* PtZnO2 in P4/nmm, -0.75% biaxial strain in the (001) plane: rev-vdW-DF2 calculated E_g^dir 0.863 eV
* AlBiO3 in #161, lattice fixed to that of BiFeO3: LDA calculated E_g^dir 3.037 eV
* ordered Sn0.2Si0.8C in #119, +1.5% biaxial strain parallel to (100): PBEsol calculated E_g^dir 1.015 eV
* NbTaLi2O6 in #146, +3% biaxial strain parallel to (0001): HSE06@PBE calculated E_g^dir 5.947 eV
* ordered AlP0.5As0.5 in #115, +1% strain applied along the [110] axis: PBE calculated E_g^dir 1.454 eV
* Na2In2GeS6 in Cc, -0.8% uniaxial strain along [001]: PBEsol calculated E_g^dir 2.214 eV; vs experiment: unstrained Na2In2GeS6 (Cc): band gap 3.17 eV (powder, 298 K, UV-vis diffuse reflectance)
* cinnabar-type HgSe: GW (G0W0@PBE) calculated E_g^dir 1.188 eV; vs experiment: HgSe (F-43m): band gap 0.0 eV (zero-gap material)
* Sn3MgO4 in #99: PBE+D3(BJ) calculated E_g^dir 1.841 eV
* Sn2HfSiO8 in #35, -1.5% strain applied along the [010] axis: PBEsol calculated E_g^dir 1.995 eV
* Sn2BiNaO6 in #99, at 1.5 GPa: r2SCAN calculated E_g^dir 2.868 eV
* 10H-ZnS in P63mc, started as P63mc (form 1): RPBE calculated E_g^dir 2.208 eV; vs experiment: ZnS (sphalerite, F-43m): band gap 3.54 eV (298 K)
* InAlN2 in P3m1: GW (G0W0@PBE) calculated E_g^dir 1.923 eV; vs experiment: Al0.5In0.5N (alloy, wurtzite, P63mc): optical gap 2.56 eV (film, sputtered on sapphire, degenerate n-type 10^20-10^21 cm-3, Burstein-Moss shifted)
* NiScAs in #216: HSE06 calculated E_g^dir 1.665 eV
* NbAlO4 in #115: PBE calculated E_g^dir 2.190 eV
* SiGe in P-3m1, +3% biaxial strain in the (0001) plane: GFN1-xTB (tight binding) (remark: doubtful: the gap is so narrow that the bands may be crossed or inverted) calculated E_g^dir 0.078 eV
* diamond cubic Si: WC calculated E_g^dir 2.524 eV; vs experiment: smallest direct gap 3.4 eV (298 K, at Γ)